formula & symmetry & system & functional & remark & result & expt. \\
\hline
CdZnGe2Bi4 & I-4 & -4.5% biaxial strain in the (001) plane & DFT (r2SCAN) & - & strain perpendicular to the (001) plane 5.370 % & - \\
LaAuAl3 & I4mm & - & hybrid DFT (HSE06) & - & calculated band gap E$_g$ 0.00 eV & band gap = 0 eV (a metal, no gap) \\
Ti$_3$NbCu$_2$ & P4/mmm & on the lattice of Ti3NbPd2 & hybrid DFT (HSE06) & - & mean density of states in a window of roughly ±0.2 eV centred on E$_F$ 0.718 states/eV per atom; spin polarization near E$_F$ -9.34 %; highest spin magnetic moment among all atomic sites 1.243 μB & - \\
Hf$_3$Sn & Pm$\bar{3}$m & on the lattice of Ti3Sn & DFT (PBEsol) & - & softest optical mode frequency at q = 0 (negative if unstable) 156.5 cm^-1 & - \\
MgLa$_3$O & Pm$\bar{3}$m & - & DFT (r2SCAN) & - & E$_{form}$ -1.35 eV per atom & - \\
LaRh$_3$Al$_2$ & P6/mmm & on the lattice of LaAg3Al2 & DFT (r2SCAN) & - & direction-averaged ω$_p$ 5.041 eV; intraband plasma energy for polarisation parallel to the basal plane 3.385 eV; intraband plasma frequency ω$_p$ (E ∥ c) 7.303 eV; directionally averaged resistivity–mean free path product 10.91 10⁻¹⁶ Ω m²; (ρλ)_ab 20.18 10⁻¹⁶ Ω m²; ρ$_{0λ}$ along c 5.686 10⁻¹⁶ Ω m² & - \\
Sc$_2$O$_2$Te & P$\bar{3}$m1 & - & DFT (LDA) & - & E$_{form}$ -3.00 eV per atom & - \\
ZnGa2SiAs4 & I-42m & +2% biaxial strain in the (100) plane, other dimensions held & PET-OMAD-S (machine-learned potential) & - & elastic strain energy 8.076 meV atom⁻¹; mean in-plane stress σ$_∥$ (positive = tensile) 2.806 GPa & - \\
MgCN$_2$ & R$\bar{3}$m & +2% biaxial strain in the (0001) plane & DFT (PBEsol) & - & static relative permittivity 8.7 & - \\
TiAlO3 & R-3 & +0.5% biaxial strain in the (0001) plane & GAM & - & total magnetic moment per atom 0.20 μB per atom & - \\
NbNi2Si2 & P4/mbm & - & hybrid DFT (HSE06) & - & mean density of states in a window of roughly ±0.2 eV centred on E$_F$ 0.425 states/eV per atom & - \\
Cu$_2$InAlO$_4$ & P2/m & - & DFT (PBEsol) & - & E$_{form}$ -1.61 eV per atom & - \\
Sn3SiGe4 & Cm & at 0.5 GPa & PET-OMAD-S (machine-learned potential) & - & softest optical mode frequency at q = 0 (negative if unstable) 26.83 cm^-1 & - \\
MnRh2 & C2/m & - & hybrid DFT (HSE06) & not the ground state & mean density of states in a window of roughly ±0.2 eV centred on E$_F$ 0.618 states/eV per atom; spin polarization near E$_F$ 17.10 %; highest spin magnetic moment among all atomic sites 4.285 μB & - \\
SrCaCd & P4/nmm & - & DFT (PBEsol) & - & E$_{form}$ -0.20 eV per atom & - \\
FeAs$_2$O & Pmc2$_1$ & -3.6% uniaxial strain along [100] & r2SCAN+rVV10 & - & highest spin magnetic moment among all atomic sites 3.153 μB & - \\